First-principles data

Calculations on Ga₂PtRhTi₂ (P6̄m2, hexagonal) (+2.4% biaxial strain in the (0001) plane) with r2SCAN meta-GGA yield a volume of 15 Å³/atom.

With DFT-LDA, we obtain for Zn₂AuMg (I4/mmm, tetragonal) a volume of 15 Å³/atom.

With DFT (PBEsol), we obtain for Zn₃CdS₄ (P4̄m2, tetragonal) a volume of 20 Å³/atom.

With DFT (PBEsol), we obtain for Pt₂MnMg (Pmmm, orthorhombic) (at 4.5 GPa) a volume of 14 Å³/atom.

With r2SCAN+SOC, we obtain for Al₂Cu₂ZrY (P6̄m2, hexagonal) a volume of 18 Å³/atom.

With r2SCAN meta-GGA, we obtain for YCd₂PO₆ (R3̄, rhombohedral) a volume of 11 Å³/atom.

Calculations on GaZn₂BaSi (I4mm, tetragonal) with HSE06 hybrid DFT yield a volume of 21 Å³/atom.

Calculations on silicon carbide (SiC) (Imm2, orthorhombic) (+1.5% biaxial strain in the (001) plane) with DFT-LDA yield a volume of 11 Å³/atom. When unstrained SiC (24-layer polytype, R3m) is measured, the volume is 10.37 Å³/atom (diffraction).

With rMS-RPBEl, we obtain for CuAu I (-2% uniaxial strain along [100]) a volume of 14 Å³/atom. When unstrained CuAu (P4/mmm) is measured, the volume is 14.39 Å³/atom (diffraction).

With r2SCAN meta-GGA, we obtain for CuIrLaCa (Amm2, orthorhombic) a volume of 24 Å³/atom.

With DFT-LDA, we obtain for PbCu₂MgTe₄ (I4̄2m, tetragonal) a volume of 30 Å³/atom.

Calculations on ScCdAsSe (R3m, rhombohedral) with SevenNet-l3i5 (machine-learned potential) yield a volume of 29 Å³/atom.

Calculations on Ni₂LaMgGe₂ (P3̄m1, trigonal) with r2SCAN meta-GGA yield a volume of 18 Å³/atom.

With DFT-LDA, we obtain for HgIn2Se4 (I-4) a volume of 27 Å³/atom. In the lab, HgIn2Se4 (I-4) shows a volume of 28.00 Å³/atom (diffraction).

With r2SCAN meta-GGA, we obtain for Bi₂PbIn₂ (C2/m, monoclinic) a volume of 30 Å³/atom.

With r2SCAN+SOC, we obtain for YPt2Zn3 (Imm2) a volume of 17 Å³/atom.

Calculations on D022 hafnium trialuminide with AM05 yield a volume of 17 Å³/atom.

With r2SCAN meta-GGA, we obtain for zinc sulphide (ZnS) (P3m1, trigonal) (-0.5% biaxial strain in the (10-10) plane) a volume of 19 Å³/atom. As measured, unstrained ZnS (P63mc) has a volume of 19.81 Å³/atom (diffraction).

With r2SCAN meta-GGA, we obtain for TiCa₂O₄ (I4/mmm, tetragonal) a volume of 12 Å³/atom.

Calculations on hexagonal yttria (P3̄m1, trigonal) with DFT-LDA yield a volume of 13 Å³/atom. Experimentally, Y2O3 (Ia-3) has a volume of 14.87 Å³/atom (diffraction).

With PBEsol+D3(BJ), we obtain for SnBa₃S₄ (Pmm2, orthorhombic) (at 8 GPa) a volume of 24 Å³/atom.

Calculations on TaAgCl₆ (R3̄, rhombohedral) with r2SCAN meta-GGA yield a volume of 25 Å³/atom.

Calculations on LiTaIrIn (F-43m) with DFT (PBEsol) yield a volume of 16 Å³/atom.

Calculations on LiO (C2/m) with r2SCAN meta-GGA yield a volume of 9 Å³/atom. When LiO (P63/mmc) is measured, the volume is 8.37 Å³/atom (diffraction).